Calculated properties

| Formula | Symmetry | Case | Theory | Remark | Result | experimental value |
|---|---|---|---|---|---|---|
| Rb₂Ag₂ZrS₂Se₂ | C2 | Ti_Zr center, substitution level 1/4 | LDA | doubtful: it includes the strain energy of another functional's geometry | substitution energy 0.3 eV | - |
| Mg2GeSiAs4 | I-4 | - | PBEsol | - | volume 24 Å³ per atom | - |
| Mo₅RuIrAl | Pmm2 | neutral v_Mo center (site 1 of 3), calculated in a cell of 32 atoms | r2SCAN | - | density of states within about 0.4 eV of the Fermi level 0.720 states/eV per atom | - |
| Ga₅AlN₃As₃ | P31m | - | PET-OMAD-S (machine-learned potential) | - | volume 16 Å³ per atom | - |
| Ti₂ZnGa | P4/mmm | neutral Ga_Ti center, 32-atom cell, μi = μi(pure element) | r2SCAN | - | formation energy 0.4 eV | - |
| Ag2HgSiS4 | Pmn21 | - | r2SCAN | - | onset of strong absorption (10 per μm) 2.440 eV; reflectance at 589 nm 24.39 %; refractive index at 589 nm 2.929; extinction coefficient at 589 nm 0.240; refractive index at 193 nm 2.165; extinction coefficient at 193 nm 1.523 | - |
| NaLiTiCrSe4 | P2/m | - | PBEsol | - | density of states within about 0.4 eV of the Fermi level 0.441 states/eV per atom; spin polarisation near the Fermi level 60.33 %; largest spin moment on one atom 2.839 μB | - |
| zinc metavanadate (ZnV₂O₆) | C2 | - | r2SCAN | - | calculated band gap 2.8 eV | optical gap = 2.09 eV (from a Tauc plot for an indirect gap, at an unstated temperature, by diffuse reflectance, on a powder) |